Simulation summary

NSeTa (P21/c) / LDA / lattice parameter a 5.319 Å / b-axis lattice constant 5.724 Å / lattice constant c 5.611 Å / calculated density 10.74 g/cm^3 / ⟨d_NN⟩ 2.218 Å / conventional unit-cell parameter β 97.48 degrees
4H-Ge (P63/mmc), In substituting for Ge (site 2 of 2), 3.12% In / PBE / lattice parameter a 4.085 Å / lattice constant c 13.45 Å / doped-site bond distance d_avg, averaged over the 4 nearest neighbours 2.601 Å / volumetric strain based on volume per atom 1.411 %
orthorhombic GeS (Pnma) / rev-vdW-DF2 / lattice parameter a 10.59 Å / b-axis lattice constant 3.672 Å / lattice constant c 4.306 Å / calculated density 4.155 g/cm^3 / ⟨d_NN⟩ 2.453 Å / average interlayer distance d 5.292 Å; vs experiment: a = 10.481, b = 3.646, c = 4.299 Å (diffraction, on the paper's own axes), density 4.24 g/cm³ (single crystal, 298 K)
As2S3Y4 (P-6m2), substitutional cadmium on the yttrium site (CdY) (6-fold site), substituted fraction x = 1/12 / r2SCAN / lattice parameter a 8.290 Å / lattice constant c 3.853 Å / doped-site bond distance d_avg, averaged over the 6 nearest neighbours 2.710 Å / volumetric strain based on volume per atom -0.402 %